First-principles data

## C5H4Br2OS2 (space group C2/c), at 4 GPa
HSE06+D3(BJ) results
volume: 12.3 Å^3/atom
experiment: C5H4Br2OS2 (C2/c) at ambient pressure: volume = 15.00 Å³/atom (100 K, diffraction)

## Mn3O (space group P6322)
GGA-PBEsol results
remark: not the ground state
volume: 9.7 Å^3/atom

## Ba2LaAcO4Cl2 (space group Amm2)
MACE-MPA-0 (machine-learned potential) results
volume: 24.4 Å^3/atom

## PtRhScSn (space group I-4m2)
GGA-PBEsol results
volume: 16.6 Å^3/atom

## TaNbNiAl5 (space group Pmm2)
HSE results
volume: 15.2 Å^3/atom

## CrN6NbW4 (space group P-6m2), no spin
GGA-PBEsol results
volume: 9.8 Å^3/atom

## C14H30Cl2N4O8 (space group P1), at 1 GPa
rVV10 results
volume: 7.9 Å^3/atom
experiment: C14H30Cl2N4O8 (P1) at ambient pressure: volume = 8.63 Å³/atom (293 K, diffraction)

## La4N4NiPd (space group Cmmm), +1.2% biaxial strain in the (001) plane
GGA-PBEsol results
volume: 17.2 Å^3/atom

## Ag5Cu (space group P4/mmm)
TM results
volume: 15.9 Å^3/atom

## Pd2PtSc (space group P4/mmm)
r²SCAN results
volume: 15.7 Å^3/atom

## Al4MgPd5 (space group P4/mmm), -3% biaxial strain in the (100) plane
r²SCAN results
volume: 14.3 Å^3/atom

## Sb2Te3 (space group P21/m)
rev-vdW-DF2 results
volume: 34.4 Å^3/atom
experiment: Sb2Te3 (R-3m): volume = 31.97 Å³/atom (302 K, diffraction)

## Pr2Ru2Al2C (space group C2/m)
PET-OMat-S (machine-learned potential) results
volume: 19.7 Å^3/atom

## NiAl4 (space group I4/m), -2.4% biaxial strain in the (001) plane
EAM (force field) results
volume: 14.0 Å^3/atom

## Ga2B2P3Sb (space group R3m), +1.5% biaxial strain in the (0001) plane
MACE-MPA-0 (machine-learned potential) results
volume: 18.3 Å^3/atom

## Ta2Si (space group I4/mcm), +2.4% uniaxial strain along [110]
GGA-PBEsol results
volume: 16.0 Å^3/atom